Calculations on neutral In_i in InBa3Se4Cl (I4/mcm) (supercell size: 36 atoms, reference: pure elements) with r2SCAN (remark: doubtful: a missing or small moment may come from starting with too little spin, or none) yield a formation energy of 2.75 eV.

With HSE12s, we obtain for Ag3Au4Pd(100) surface (I4/mmm) (film thickness 8.1 Å) (remark: doubtful: it includes the strain energy of another functional's geometry) a surface formation energy of 0.94 J m-2.

Calculations on Sr2TaNb4O9 (P4/mmm) with HSE03 yield an average DOS within approximately ±0.4 eV of the Fermi level of 0.133 states/eV per atom.

With PBEsol, we obtain for L21 InCu2Gd an E_f of -0.33 eV per atom.

With r2SCAN+SOC, we obtain for ZnRhHfSc(110) surface (P4mm) (film thickness 6.9 Å) an average DOS within approximately ±0.2 eV of the Fermi level of 0.811 states/eV per atom.

Calculations on neutral V_Ba (14-fold site) in Al5InCaBa4 (P-6m2) (supercell size: 44 atoms, reference: pure elements) with r2SCAN yield a formation energy of 1.68 eV.

Calculations on InB3N3P (Amm2) with r2SCAN+D3(BJ) yield a density ρ of 2.386 g/cm^3, a mean nearest-neighbor separation of 1.590 Å and an average nearest-neighbor distance around In (CN = 5) of 2.347 Å.

Calculations on B substituting for N in Zr2InN (P63/mmc) (1 in 8) with r2SCAN+D3(BJ) yield an average DOS within approximately ±0.4 eV of the Fermi level of 0.369 states/eV per atom.

With r2SCAN, we obtain for Hg2As3Br(100) surface (C2/c) (film thickness 8.0 Å) a CBM depth below vacuum of 3.69 eV.

With optB88-vdW, we obtain for a nanosheet of SnB2O3F2 (P31m) (1 layer thick) (remark: doubtful: it includes the strain energy of another functional's geometry) an E_f of -2.35 eV per atom.

With r2SCAN, we obtain for SnPb2SSe2 (Cm) (remark: doubtful: the gap is so narrow that the bands may be crossed or inverted) a calculated bandgap of 0.13 eV.

Calculations on the (100) surface of SrMg4Ga2 (Cmmm) (4.5 Å film) with optB88-vdW (remark: doubtful) yield an average DOS within approximately ±0.2 eV of the Fermi level of 0.588 states/eV per atom.

Calculations on P substituting for Se in Ba4SeTe3 (Cmmm) (1 in 4) with r2SCAN (remark: doubtful) yield a maximum site-projected spin moment of 0.671 Bohr magnetons.

With PBEsol+D3(BJ), we obtain for CuAlSeS (Cc) a calculated bandgap of 1.63 eV.

Calculations on Cu substituting for Pd in Pd2P (Fm-3m) (1 in 16) with r2SCAN yield an average DOS within approximately ±0.4 eV of the Fermi level of 0.594 states/eV per atom.

Calculations on Cd_Mg (site 3 of 3) in GaIn6Mg5 (Immm) (10% Cd doping) with r2SCAN yield an average DOS within approximately ±0.4 eV of the Fermi level of 0.360 states/eV per atom.

With PBEsol, we obtain for N substituting for O (site 1 of 4) in HfNb3O8 (R-3m) (12.5% N) a lattice parameter a of 3.518 Å, a cell length c of 34.50 Å, a mean distance between the dopant and its 4 nearest neighbours of 2.122 Å and an atomic volume change ΔΩ/Ω0 of 0.736 %.

Calculations on PtCa2As2(110) surface (C2/m) (film thickness 7.9 Å) with r2SCAN-L (remark: doubtful: it includes the strain energy of another functional's geometry) yield a surface formation energy of 0.91 J m-2.

With HSE12, we obtain for GeO2 (Pnma) a calculated smallest valence-to-conduction band gap at the same k-point of 5.656 eV. In experiments on GeO2 (rutile, P42/mnm), the band gap is 4.68 eV (10 K, optical absorption).

Calculations on HgPd(001) surface (P2_13) (film thickness 13.0 Å) with MS-PBEl yield an average DOS within approximately ±0.2 eV of the Fermi level of 0.316 states/eV per atom.

Calculations on a neutral Se vacancy (site 4 of 4) in Zn3SSe2 (Cm) (36-atom cell, from the pure elements) with PBEsol yield a formation energy of 3.34 eV.

With r2SCAN, we obtain for AlPd6Ba2Sb(11-20) surface (R-3m) (film thickness 6.8 Å) (remark: doubtful: the cells may differ in a second way, such as a distortion that only some of them made, so their differences needn't come from the stated change) a surface formation energy of 0.83 J m-2.

Calculations on F_O in rutile-type ZrO2 (P4_2/mnm) (12.5% F doping) with r2SCAN yield a total magnetization of the cell of 1 Bohr magnetons and a maximum site-projected spin moment of 0.355 Bohr magnetons.

Calculations on Al3PtY3Si2(10-10) surface (P-62m) (film thickness 17.8 Å) with LDA (remark: doubtful: it includes the strain energy of another functional's geometry) yield a surface formation energy of 1.42 J m-2.